crystal	symmetry	functional	remark	result	experiment
rhombohedral LaFeO3	R-3c	DFT (PBEsol)	-	density of states within about 0.2 eV of the Fermi level 0.535 states/eV per atom; spin polarisation near the Fermi level -62.49 %; largest spin moment on one atom 2.402 μB	LaFeO3 (orthorhombic perovskite, Pnma): ordered moment = 3.9 μB (for Fe)
Y5Zr3N8	R-3m	PET-MAD-S 1.6 (machine-learned potential)	-	volume 13.6 Å³ per atom	-
Ba2GeSe4	P21/m	r2SCAN meta-GGA	-	mean electron effective mass 0.43 electron masses	-
AgCuNiSn	Pmmm	PET-OMat-S (machine-learned potential)	without LO-TO splitting	highest zone-center phonon frequency 191 cm⁻¹	-